Computed values

r2SCAN predicts that a neutral bromine vacancy defect in tetragonal Br$_{4}$CuGa (I-4) (30 atoms/cell) has a total magnetization of the cell of 1 μB and a maximum local spin moment of 0.273 μB.
TM predicts that a neutral indium vacancy defect (next to 4 P) in orthorhombic In$_{4}$NP$_{3}$ (Amm2) (32 atoms/cell) (remark: doubtful: the moment doesn't fit the electron count, so bands are partly filled on this k-mesh) has a total magnetization of the cell of 0.762 μB and a maximum local spin moment of 0.120 μB.
r²SCAN+D3(BJ) gives bromine replacing selenium in orthorhombic Cd$_{3}$MgSeTe$_{3}$ (Amm2) (substitution level 1/4) a substitution energy of 0.81 eV.
PBEsol predicts that tungsten replacing tantalum (site 1 of 2) in orthorhombic RhTa (Pmma) (substitution level 1/12) has a substitution energy of 0.59 eV.
vdW-DF-cx gives cadmium replacing manganese in orthorhombic lanthanum manganese oxide (substitution level 1/8) a total magnetization of the cell of 27 μB and a maximum local spin moment of 3.785 μB.
r2SCAN gives a (010)-oriented surface of orthorhombic Au$_{2}$CuSn$_{3}$ (Cmcm) (thickness t = 11.2 Å) a density of states within about 0.2 eV of the Fermi energy of 0.467 states/eV per atom.
SOGGA predicts that a neutral oxygen vacancy defect (next to 4 Ga) in tetragonal Ga$_{5}$O$_{8}$Zn (I-4m2) (28-atom supercell, referenced to the pure elements) (remark: doubtful: it includes the strain energy of another functional's geometry) has an energy of formation of 4.09 eV.
LDA gives Zn substituting for Al (next to 2 Co and 6 Ru) in Ru2CoAl3 (Fmmm) (1 in 12) (remark: doubtful: it includes the strain energy of another functional's geometry) a substitution energy of 1.55 eV.
r2SCAN gives the (11-20) surface of Ni3AuInBi (P3m1) (8.8 Å film) a density of states within about 0.2 eV of the Fermi energy of 0.675 states/eV per atom.
r2SCAN predicts that Hg substituting for Ga in Sc3NiGa2Al3 (P31m) (1 in 6) has a length of lattice vector a of 6.661 Å, a length of lattice vector c of 4.037 Å, a ⟨d$_{NN}$⟩ (dopant site, 9-fold coordination) of 2.810 Å and a relative change in volume per atom of 1.397 %.
PBEsol gives monoclinic C$_{15}$HfNb$_{17}$ (Cm) a density of states within about 0.4 eV of the Fermi energy of 0.325 states/eV per atom.
r2SCAN gives hexagonal PPdSr (P6$_{3}$/mmc) (remark: doubtful) a density of states within about 0.4 eV of the Fermi energy of 0.475 states/eV per atom.
r2SCAN predicts that a (010)-oriented surface of orthorhombic Al$_{3}$Cu$_{2}$HfNiSc$_{2}$ (Amm2) (thickness t = 6.0 Å) has a mean NN distance of 2.548 Å, a distance between the top and bottom atomic planes of the slab of 4.660 Å and a smallest interatomic separation of 2.426 Å.
In the lab, undoped YInO3 (P63cm) shows a band gap of 3.8 eV (powder, diffuse reflectance edge). HSE06 gives vanadium replacing indium in hexagonal yttrium indate (P6$_{3}$cm) (substitution level 1/6) a calculated width of the largest electronic gap close to E$_{F}$ of 2.035 eV, a calculated E$_{LUMO}$ − E$_{HOMO}$ of 2.035 eV, a total magnetization of the cell of 2 μB and a maximum local spin moment of 1.634 μB.
r²SCAN+rVV10 predicts that phosphorus replacing nitrogen (site 2 of 8) in trigonal Al$_{4}$GaIn$_{3}$N$_{8}$ (P3m1) (substitution level 1/32) has a substitution energy of 1.44 eV.
rev-vdW-DF2 predicts that a (100)-oriented surface of monoclinic aluminium sulphide (Al$_{2}$S$_{3}$) (C2/m) (thickness t = 22.3 Å) has an E$_{vac}$ − E$_{VBM}$ of 6.31 eV.
AM05 predicts that orthorhombic GeHfNb$_{2}$Si$_{2}$Zr$_{3}$ (Amm2) has a density of states within about 0.4 eV of the Fermi energy of 0.536 states/eV per atom.
HSE03 gives hexagonal C$_{4}$SiTaTi$_{6}$ (P-6m2) a density of states within about 0.4 eV of the Fermi energy of 0.389 states/eV per atom.
N12 predicts that a (110)-oriented surface of tetragonal HgMgTe$_{2}$ (I-42d) (thickness t = 13.7 Å) has an electron affinity χ of 3.79 eV.
MVS predicts that In3BP4 (Pmm2) (remark: doubtful) has a conduction-band effective mass of 0.32 m₀.
HSE06 gives Nb substituting for Ti in Ti2GaN (P63/mmc) (1 in 16) a substitution energy of 0.92 eV.
r2SCAN gives monoclinic Al$_{3}$InSc$_{2}$Te$_{8}$ (C2/m) an average volume per atom of 30.4 Å³ per atom.
r²SCAN+SOC predicts that Ga substituting for Al (site 1 of 3) in TiAl5 (C2/m) (1 in 30) has a density of states within about 0.4 eV of the Fermi energy of 0.584 states/eV per atom.
HISS+SOC predicts that a (010)-oriented surface of orthorhombic Ag$_{2}$FeLa$_{5}$ (Pbam) (thickness t = 12.2 Å) (remark: doubtful: it includes the strain energy of another functional's geometry) has an E$_{surf}$ of 0.60 J/m^2.